{"formula": "zinc-blende GaP(110) surface", "sg": "F-43m, No. 216", "case": "slab thickness = 11.6 Å", "experiment": "GaP (F-43m): band gap = 2.25 eV (p-type)", "xc": "DFT-PBEsol", "calculated energy gap [eV]": 1.00}
{"formula": "2H β-GaSe", "experiment": "band gap = 2.0 eV", "xc": "r2SCAN+D3(BJ)", "calculated energy gap [eV]": 1.49}
{"formula": "ZnLi", "case": "(111)-oriented film, thickness ≈ 11 Å, Cd substituted for the outermost Li", "xc": "DFT-PBE", "calculated energy gap [eV]": 0.00}
{"formula": "GeSb2Se2Te2", "sg": "R3m, No. 160", "case": "2D sheet, 1-layer-thick film", "xc": "rev-vdW-DF2", "calculated energy gap [eV]": 0.52}
{"formula": "ZrSSe", "case": "2D sheet", "xc": "DFT-PBEsol", "calculated energy gap [eV]": 0.41}
{"formula": "MoPt2-type Pt2V(001) surface", "case": "slab thickness = 16.8 Å", "xc": "WC", "calculated energy gap [eV]": 0.00}
{"formula": "BNbO4", "sg": "I41/amd", "xc": "WC", "calculated energy gap [eV]": 2.63}
{"formula": "Hg2Cd2S3Se", "sg": "P3m1, No. 156", "xc": "DFT-HSE06", "calculated energy gap [eV]": 0.85}
{"formula": "ZrPtGe", "sg": "F-43m", "case": "(110) surface, 10.8 Å film", "xc": "DFT-PBEsol", "remark": "doubtful: the gap is so narrow that the bands may be crossed or inverted", "calculated energy gap [eV]": 0.12}
{"formula": "AgCuAl", "sg": "C2/m", "case": "(100) surface, 13.1 Å film", "xc": "DFT (LDA)", "calculated energy gap [eV]": 0.00}
{"formula": "BiNaS2(11-20) surface", "sg": "R-3m, No. 166", "case": "slab thickness = 4.0 Å", "experiment": "BiNaS2 (alloy, Fm-3m): band gap = 1.4 eV (nanostructure, optical absorption)", "xc": "HSE06@PBE", "calculated energy gap [eV]": 3.06}
{"formula": "rucklidgeite (Bi2PbTe4)", "case": "2D sheet, 1-layer-thick film", "experiment": "Bi2PbTe4 (R-3m): band gap = 0.23 eV (an indirect gap, at 17 K, by angle-resolved photoemission, on a single crystal)", "xc": "rev-vdW-DF2", "calculated energy gap [eV]": 1.04}
{"formula": "CdPbI4", "sg": "P2/m, No. 10", "case": "2D sheet, 1-layer-thick film", "xc": "DFT-HSE06", "calculated energy gap [eV]": 3.17}
{"formula": "Sn2Pb6Se3Te5", "sg": "Amm2, No. 38", "xc": "DFT-HSE06", "remark": "doubtful: the step to a band edge, which was taken from another method's bands, may not hold here", "calculated energy gap [eV]": 0.00}
{"formula": "sinoite (Si2N2O)", "case": "(110) facet, slab thickness = 4.7 Å", "xc": "HSE06@PBE", "calculated energy gap [eV]": 4.87}
{"formula": "B1 MgS(110) surface", "case": "slab thickness = 5.5 Å", "xc": "r2SCAN+D3(BJ)", "calculated energy gap [eV]": 1.31}
{"formula": "zincite (ZnO)", "case": "(10-10) facet, slab thickness = 5.6 Å", "experiment": "bulk ZnO (wurtzite, P63mc): band gap = 3.37 eV (bulk)", "xc": "DFT-PBEsol", "calculated energy gap [eV]": 1.28}
{"formula": "Pb2SnLa", "sg": "P4/mmm, No. 123", "xc": "PBE+D3(BJ)", "calculated energy gap [eV]": 0.00}
{"formula": "MgGeN2(11-20) surface", "sg": "R3m, No. 160", "case": "slab thickness = 9.6 Å", "experiment": "MgGeN2 (Pna21): band gap = 4.28 eV (film, optical transmittance)", "xc": "DFT-r2SCAN", "calculated energy gap [eV]": 1.06}
{"formula": "PbSi2N4", "sg": "Pm, No. 6", "xc": "r2SCAN+rVV10", "calculated energy gap [eV]": 1.07}
{"formula": "SnHf", "case": "(11-20)-oriented film, thickness ≈ 8 Å, Rh substituted for the outermost Hf", "xc": "LDA (VWN)", "calculated energy gap [eV]": 0.00}
{"formula": "marcasite-type RuAs2", "sg": "Pnnm", "experiment": "optical gap = 0.8 eV (300 K, direct, approximate)", "xc": "r2SCAN+rVV10", "calculated energy gap [eV]": 0.60}
{"formula": "SnSiO4(010) surface", "sg": "Pc, No. 7", "case": "slab thickness = 16.0 Å", "xc": "HSE06@PBE", "calculated energy gap [eV]": 4.49}
{"formula": "CaSrSi(001) surface", "sg": "Pnma, No. 62", "case": "slab thickness = 9.1 Å", "xc": "DFT-HSE06", "calculated energy gap [eV]": 0.59}